PBE0@PBE run on ordered WS0.5Se1.5 (space group P-3m1) finished: calculated max. energy gap near E_F = 1.759 eV, calculated energy separation between the highest filled and lowest empty states = 1.759 eV
DFT (LDA) run on AlInO3 (space group R32) finished: calculated max. energy gap near E_F = 2.677 eV, calculated energy separation between the highest filled and lowest empty states = 2.677 eV
HSE06@PBE run on InBP2 (space group P-4m2), Al substituting for B, 1 in 8 finished: calculated max. energy gap near E_F = 1.038 eV, calculated energy separation between the highest filled and lowest empty states = 1.038 eV
PBE0@PBE run on GaAs (gallium monoarsenide) (space group P3m1) finished: calculated max. energy gap near E_F = 1.850 eV, calculated energy separation between the highest filled and lowest empty states = 1.850 eV [measured: GaAs (F-43m): band gap 1.42 eV (300 K, bulk)]
DFT-PBEsol run on fluorite-type strontium difluoride, yttrium at the strontium position (YSr), 1 out of 8 finished: calculated max. energy gap near E_F = 6.490 eV, calculated energy separation between the highest filled and lowest empty states = 0.000 eV
PBE0@PBE run on AgBiSeTe (space group R3m), neutral tellurium-site vacancy (VTe), 28 atoms/cell finished: calculated max. energy gap near E_F = 1.584 eV, calculated energy separation between the highest filled and lowest empty states = 1.584 eV
DFT-PBE run on LaKO2 (space group R-3m) finished: calculated max. energy gap near E_F = 3.841 eV, calculated energy separation between the highest filled and lowest empty states = 3.841 eV
mBJ run on Sn2HfGeO8 (space group Cmm2) finished: calculated max. energy gap near E_F = 3.281 eV, calculated energy separation between the highest filled and lowest empty states = 3.281 eV
DFT-PBEsol run on GeSi2N4 (space group Pm), iron at the silicon position (FeSi) (site 1 of 4), 1 out of 8 finished: calculated max. energy gap near E_F = 1.240 eV, calculated energy separation between the highest filled and lowest empty states = 0.000 eV
TASK run on Hf3GeO8 (space group P-43m), neutral fluorine in an interstitial position (F_i), 24 atoms/cell finished: calculated max. energy gap near E_F = 5.559 eV, calculated energy separation between the highest filled and lowest empty states = 0.000 eV
HSE06@PBE run on niningerite (magnesium monosulfide) finished: calculated max. energy gap near E_F = 3.825 eV, calculated energy separation between the highest filled and lowest empty states = 3.825 eV
PBE+D3(BJ) run on ordered SnS1.25Se0.75 (space group Pm), neutral sulfur-site vacancy (VS) (site 5 of 5), 24 atoms/cell finished: calculated max. energy gap near E_F = 0.389 eV, calculated energy separation between the highest filled and lowest empty states = 0.389 eV [measured: undoped SnS1.25Se0.75 (alloy, P-3m1): optical gap 1.71 eV (300 K, piezoreflectance)]
SCAN run on Nb2TaK3O9 (space group Cm) finished: calculated max. energy gap near E_F = 2.511 eV, calculated energy separation between the highest filled and lowest empty states = 2.511 eV
HSEsol run on ordered CaSe0.5Te0.5 (space group R3m), bromine at the selenium position (BrSe), doped with 25% bromine (remark: doubtful: the k-mesh, or the interpolation on it, may be too coarse) finished: calculated max. energy gap near E_F = 2.841 eV, total magnetic moment per cell = 0.000 Bohr magnetons, largest local magnetic moment (spin contribution) = 0.000 Bohr magnetons
DFT-r2SCAN run on ordered Ge2.5Si0.5N4 (space group F-43m), neutral nitrogen-site vacancy (VN) (next to 3 Ge and 1 Si), 28 atoms/cell finished: calculated max. energy gap near E_F = 0.507 eV, calculated energy separation between the highest filled and lowest empty states = 0.000 eV
HSE06@PBE run on ordered Ge1.5Si1.5N4 (space group Pm), carbon at the nitrogen position (CN) (site 4 of 8), 1 out of 16 finished: calculated max. energy gap near E_F = 2.378 eV, calculated energy separation between the highest filled and lowest empty states = 2.005 eV, total magnetic moment per cell = 1 Bohr magnetons, largest local magnetic moment (spin contribution) = 0.245 Bohr magnetons
HSEsol run on CdHgSTe (space group P3m1), neutral Cd-on-Te antisite, under +0.8% of biaxial strain in the (0001) plane (on the ordered crystal's own axes), 36-atom cell finished: calculated max. energy gap near E_F = 0.224 eV, calculated energy separation between the highest filled and lowest empty states = 0.224 eV
HSEsol run on ordered W0.25Mo0.75O3 (space group Pm), nitrogen at the oxygen position (NO) (site 10 of 12), doped with 4.17% nitrogen (remark: doubtful) finished: calculated max. energy gap near E_F = 1.720 eV
DFT-PBEsol run on Ag2O (space group Cmme), Mg substituting for Ag (site 1 of 2), under +1.6% of biaxial strain in the (110) plane, 1 in 16 finished: calculated max. energy gap near E_F = 0.239 eV, calculated energy separation between the highest filled and lowest empty states = 0.000 eV [measured: undoped Ag2O (Pn-3m): band gap 1.4 eV]
HSE03 run on K2NiF4-type MnSr2O4 finished: calculated max. energy gap near E_F = 1.920 eV, calculated energy separation between the highest filled and lowest empty states = 1.920 eV, largest local magnetic moment (spin contribution) = 2.894 Bohr magnetons [measured: ordered moment 2.42 μB (K2NiF4 type, for Mn, along c, neutron diffraction)]
DFT-HSE06 run on Al5GaAs6 (space group P3m1), silicon at the arsenic position (SiAs) (site 4 of 6), doped with 4.17% silicon finished: calculated max. energy gap near E_F = 1.607 eV, calculated energy separation between the highest filled and lowest empty states = 0.000 eV
PBE0 run on Al4SnO8 (space group C2/m), neutral Al vacancy (4-fold site), 26-atom cell finished: calculated max. energy gap near E_F = 3.146 eV, calculated energy separation between the highest filled and lowest empty states = 0.838 eV, total magnetic moment per cell = 3 Bohr magnetons, largest local magnetic moment (spin contribution) = 0.590 Bohr magnetons
revPBE+D3(BJ) run on Zn6S3SeTe2 (space group Pmm2) finished: calculated max. energy gap near E_F = 1.257 eV, calculated energy separation between the highest filled and lowest empty states = 1.257 eV
DFT-HSE06 run on TiSiC2 (space group P3m1), neutral Si vacancy, 36-atom cell finished: calculated max. energy gap near E_F = 0.717 eV, calculated energy separation between the highest filled and lowest empty states = 0.352 eV
DFT-HSE06 run on cubic tungstic oxide finished: calculated max. energy gap near E_F = 1.447 eV, calculated energy separation between the highest filled and lowest empty states = 1.447 eV [measured: WO3 (phase not stated): band gap 2.7 eV (indirect, approximate)]
DFT (LDA) run on AlZnScO4 (space group Imma), neutral zinc on the scandium site (ZnSc), 28 atoms/cell finished: calculated max. energy gap near E_F = 3.045 eV, calculated energy separation between the highest filled and lowest empty states = 0.000 eV
PBE+D3(BJ) run on TiSnS4 (space group P-3m1), indium at the titanium position (InTi), 1 out of 4 (remark: doubtful) finished: calculated max. energy gap near E_F = 0.209 eV
PBE0+D3(BJ)-ATM run on Al2InN3 (space group Cmc21), C substituting for N (3-fold site), 1 in 18 (remark: doubtful) finished: calculated max. energy gap near E_F = 1.629 eV
DFT-PBEsol run on fergusonite yttrium orthoniobate finished: calculated max. energy gap near E_F = 3.546 eV, calculated energy separation between the highest filled and lowest empty states = 3.546 eV [measured: optical gap 4.3 eV (luminescence excitation spectrum)]
DFT-HSE06 run on rock-salt gallium mononitride (space group Fm-3m) finished: calculated max. energy gap near E_F = 1.674 eV, calculated energy separation between the highest filled and lowest empty states = 1.674 eV [measured: GaN (wurtzite, P63mc): band gap 3.39 eV (298 K)]
DFT-r2SCAN run on Zn2Mg5O7 (space group C2/m), neutral oxygen-site vacancy (VO) (next to 5 Mg and 1 Zn), 56 atoms/cell finished: calculated max. energy gap near E_F = 2.712 eV, calculated energy separation between the highest filled and lowest empty states = 2.712 eV
DFT-PBEsol run on ordered MgS0.5Se0.5 (space group R3m), neutral selenium on the sulfur site (SeS) (site 2 of 2), 32 atoms/cell finished: calculated max. energy gap near E_F = 2.674 eV, calculated energy separation between the highest filled and lowest empty states = 2.674 eV